Calculated properties

Within r2SCAN, Fe₃CoRh₂Si₂ (P4̄m2) is found to have a volume per atom of 12.1 Å³ per atom.
Within r2SCAN, TiNi₂Rh (P4/mmm) is found to have a volume per atom of 12.3 Å³ per atom.
Within HSEsol, K₂AgRhCl₆ (P2₁/c) is found to have a volume per atom of 23.6 Å³ per atom.
Within r2SCAN, NaCuFe2Te3S (Cm) is found to have a volume per atom of 27.8 Å³ per atom.
Within r2SCAN+U, CrSbF₈ (C2/c) is found to have a volume per atom of 16.4 Å³ per atom.
Within HSE06, Ba₂AcBiO₆ (I4/m) is found to have a volume per atom of 17.5 Å³ per atom.
beta-SrCN₂ (R3̄m) was studied in r2SCAN+rVV10, where its volume per atom equals 17.0 Å³ per atom. Experiment gives it a volume of 17.12 Å³/atom (293 K, diffraction).
Ni₃S₂ (R32) was studied in PBE, where its volume per atom equals 13.5 Å³ per atom. Experiment gives it a volume of 13.60 Å³/atom (diffraction).
TaIr₂ (P6₃/mmc) was studied in r2SCAN, where its volume per atom equals 15.2 Å³ per atom.
Within r2SCAN, Mn₅Fe₂S₈ (I4̄m2) is found to have a volume per atom of 21.1 Å³ per atom.
Within r2SCAN+rVV10, AgHg2O2F (C2/m) is found to have a volume per atom of 17.0 Å³ per atom.
Within PBEsol, PaN₂ (Fddd) is found to have a volume per atom of 13.1 Å³ per atom.
Within r2SCAN, Ba₈PdTe₅O₂₄ (R3m) is found to have a volume per atom of 15.2 Å³ per atom.
GdYI₅Br (P1) was studied in r2SCAN+rVV10, where its volume per atom equals 41.5 Å³ per atom.
Mg₂PdAg (Fm3̄m) was studied in PBE, where its volume per atom equals 17.3 Å³ per atom.
Within PBE, MgCu2Al (Fm-3m) is found to have a volume per atom of 14.3 Å³ per atom.